Computed values

rutile VO2 (space group P42/mnm) by DFT-r2SCAN → unit cell dimension a 4.540 Å, c 2.831 Å, calculated density 4.721 g/cm3, mean nearest-neighbour distance 1.910 Å, shortest O–X distance (X in the first shell) 1.910 Å, maximum first-shell O–neighbour separation r_max 1.928 Å [measured: a = 4.54 Å (rutile, X-ray diffraction), density = 4.65 g/cm³ (C4 (rutile type))]
ordered Ga₀.₅Al₀.₅P₀.₇₅Sb₀.₂₅ (space group C2) by DFT-HSE06 → unit cell dimension a 12.58 Å, cell parameter along the b axis 5.640 Å, c 5.640 Å, calculated density 3.788 g/cm3, mean nearest-neighbour distance 2.405 Å, β (conventional cell) 116.6 °
monoclinic NiP2 (space group C2/c), +3% biaxial strain in the (010) plane by DFT-r2SCAN → unit cell dimension a 6.654 Å, cell parameter along the b axis 5.509 Å, c 5.759 Å, calculated density 4.347 g/cm3, mean nearest-neighbour distance 2.202 Å, shortest P–X distance (X in the first shell) 2.202 Å [measured: NiP2 (C2/c): a = 6.374, b = 5.616, c = 5.629 Å (single crystal, 100 K, single-crystal X-ray diffraction, on the paper's own axes); unstrained NiP2 (C2/c): density = 4.62 g/cm³]
CaTlI3 (space group P21/m) by r²SCAN+rVV10 → unit cell dimension a 9.198 Å, cell parameter along the b axis 4.588 Å, c 9.749 Å, calculated density 5.078 g/cm3, mean nearest-neighbour distance 3.147 Å, β (conventional cell) 96.39 °
ordered Cd₀.₅Zn₀.₅S₀.₂₅Te₀.₅Se₀.₂₅ (space group Pm) by DFT-r2SCAN → unit cell dimension a 7.444 Å, cell parameter along the b axis 4.274 Å, c 7.445 Å, calculated density 5.399 g/cm3, mean nearest-neighbour distance 2.520 Å, β (conventional cell) 110.4 °
rhombohedral lanthanum aluminate, uniaxially strained by +2.4% along [1-100] by DFT-r2SCAN → unit cell dimension a 5.455 Å, c 13.07 Å, calculated density 6.428 g/cm3, mean nearest-neighbour distance 2.032 Å, shortest O–X distance (X in the first shell) 1.899 Å, maximum first-shell O–neighbour separation r_max 1.937 Å [measured: unstrained LaAlO3 (pseudocubic, R-3c): a = 3.792 Å (298 K, pseudocubic cell); unstrained LaAlO3 (rhombohedral perovskite, R-3c): density = 6.51 g/cm³]
Al-Ni compound Al₃Ni₂ (space group Immm), (100) in-plane biaxial strain of +1% by DFT-r2SCAN → unit cell dimension a 2.775 Å, cell parameter along the b axis 3.669 Å, c 12.91 Å, calculated density 5.010 g/cm3, mean nearest-neighbour distance 2.435 Å, shortest Al–X distance (X in the first shell) 2.428 Å [measured: unstrained Al3Ni2 (hexagonal, P-3m1): density = 4.76 g/cm³]
Zr-Cu-Sn compound ZrCu₂Sn (space group P6₃/mmc) by DFT-r2SCAN → unit cell dimension a 4.294 Å, c 8.438 Å, calculated density 8.309 g/cm3, mean nearest-neighbour distance 2.591 Å
K₂MgGeSe₄ (space group I-42m), (110) in-plane biaxial strain of +2.4% by DFT-r2SCAN → unit cell dimension a 8.103 Å, c 6.836 Å, calculated density 3.636 g/cm3, mean nearest-neighbour distance 2.669 Å, shortest Mg–X distance (X in the first shell) 2.640 Å, maximum first-shell Mg–neighbour separation r_max 2.643 Å
yttrium lutetium boride (Y₃LuB₄) (space group Cm), (001) in-plane biaxial strain of +0.8% by DFT-r2SCAN → unit cell dimension a 7.122 Å, cell parameter along the b axis 6.417 Å, c 6.617 Å, calculated density 5.529 g/cm3, mean nearest-neighbour distance 2.157 Å, shortest Y–X distance (X in the first shell) 2.611 Å
yttrium zirconium nitride (Y₂ZrN₃) (space group C2/m) by DFT-r2SCAN → unit cell dimension a 5.843 Å, cell parameter along the b axis 10.16 Å, c 3.361 Å, calculated density 6.330 g/cm3, mean nearest-neighbour distance 2.344 Å, mean nearest-neighbour (NN) distance of zirconium for a coordination number of 6 2.332 Å
Ba₄Ge₃O₁₀ (space group I4/mmm), uniaxially strained by -1.5% along [110] by DFT-HSE06 → unit cell dimension a 3.903 Å, c 28.89 Å, calculated density 6.998 g/cm3, mean nearest-neighbour distance 2.114 Å, shortest O–X distance (X in the first shell) 1.872 Å, maximum first-shell O–neighbour separation r_max 1.966 Å